Computed values

* LaIrO4 [P21/c]: r²SCAN V/N 13 Å³/atom
* KSrAg2Te4 [Cc]: HSE V/N 31 Å³/atom
* InI2 [Pnna]: HSEsol V/N 42 Å³/atom; vs experiment: volume 42.98 Å³/atom (diffraction)
* MgAl2O4 spinel [Fd-3m]: r2SCAN+U V/N 9 Å³/atom; vs experiment: volume 9.87 Å³/atom (diffraction)
* Cu2CdGeTe3Se [Cm]: r2SCAN+rVV10 V/N 27 Å³/atom
* V5GeSi2 [I4/mcm]: r²SCAN V/N 13 Å³/atom
* La2InGe2 [P4/mbm]: r2SCAN+rVV10 V/N 26 Å³/atom
* Mg2NbN3 [C2/m]: HSEsol V/N 10 Å³/atom